## AlAsO4 (space group No. 82)
DFT-HSE06 results
calculated electronic band gap: 6.58 eV

## PdPtGe2Se2 (space group P21)
DFT-HSE06 results
calculated electronic band gap: 0.45 eV

## NbTlO4 (space group No. 15)
DFT-r2SCAN results
calculated electronic band gap: 2.14 eV

## demicheleite-(Cl) (BiSCl)
an optimally tuned hybrid with spin-orbit coupling results
calculated electronic band gap: 2.10 eV
lab value: band gap = 1.9 eV (powder)

## Zn4TeCl6 (space group No. 146)
DFT-HSE06 results
calculated electronic band gap: 4.66 eV

## K4HfTe3Cl2 (space group Cmcm)
r2SCAN+rVV10 results
calculated electronic band gap: 0.65 eV

## ordered Ba0.25Sr0.75HI (space group No. 99)
DD-r2SCANH with spin-orbit coupling results
calculated electronic band gap: 4.72 eV

## Ti5Ca6GeO18 (space group No. 4)
DFT-r2SCAN results
calculated electronic band gap: 3.00 eV

## ilmenite-type ZnSiO3 (space group No. 148)
DFT-HSE06 results
calculated electronic band gap: 6.06 eV

## GaTeBr3Cl4 (space group No. 8)
r2SCAN+D4 results
calculated electronic band gap: 2.73 eV

## Tl2PbSe2O8 (space group No. 166)
DFT-HSE06 results
calculated electronic band gap: 4.86 eV

## SrTl4Se3 (space group No. 140)
r2SCAN+rVV10 results
calculated electronic band gap: 0.55 eV

## SnTlF3 (space group No. 160)
G0W0 with spin-orbit coupling results
calculated electronic band gap: 4.47 eV

## AlLaSrO4 (space group No. 107)
DFT-r2SCAN results
calculated electronic band gap: 3.53 eV

## Ge3TeS2 (space group No. 62)
DFT-r2SCAN results
calculated electronic band gap: 1.03 eV

## BaMgH4 (space group Cmcm)
DFT-HSE06 results
calculated electronic band gap: 3.24 eV

## Na3BP2 (space group No. 167)
DD-r2SCANH results
calculated electronic band gap: 3.13 eV

## Pt2TlSe3 (space group No. 164)
DFT-HSE06 results
calculated electronic band gap: 0.53 eV

## Na2TlAgF6 (space group R3)
DD-r2SCANH with spin-orbit coupling results
calculated electronic band gap: 4.97 eV

## Cs3NaTiO4 (space group P213)
DFT-HSE06 results
calculated electronic band gap: 3.58 eV

## Ga2CaO4 (space group No. 227)
DFT-HSE06 results
calculated electronic band gap: 4.56 eV

## Hg3SO4 (space group No. 13)
DFT-HSE06 results
calculated electronic band gap: 2.05 eV

## PdK6Te2 (space group No. 71)
DFT-HSE06 results
calculated electronic band gap: 1.73 eV

## InCuK2P2 (space group No. 72)
DFT-r2SCAN results
calculated electronic band gap: 0.51 eV

## Al4Y3SbSe12 (space group No. 6)
DD-r2SCANH with spin-orbit coupling results
calculated electronic band gap: 2.05 eV

## Tl2HgBr4 (space group P4/mmm)
DFT-HSE06 results
calculated electronic band gap: 2.48 eV

## L-SbOF
DFT-HSE06 results
calculated electronic band gap: 4.12 eV

## ScTlOF2 (space group No. 123)
DFT-PBEsol results
calculated electronic band gap: 1.96 eV

## K2Ge3O7 (space group No. 113)
DFT-HSE06 results
calculated electronic band gap: 4.65 eV

## Cs2Hg3Se4 (space group Ibam)
DD-RSH-CAM with spin-orbit coupling results
calculated electronic band gap: 2.76 eV
lab value: band gap = 2.1 eV

## fergusonite NbYO4 (space group No. 15)
DFT-HSE06 results
calculated electronic band gap: 5.22 eV
lab value: band gap = 4.1 eV

## Tl2PtBr4 (space group I4/m)
rev-vdW-DF2 results
calculated electronic band gap: 1.27 eV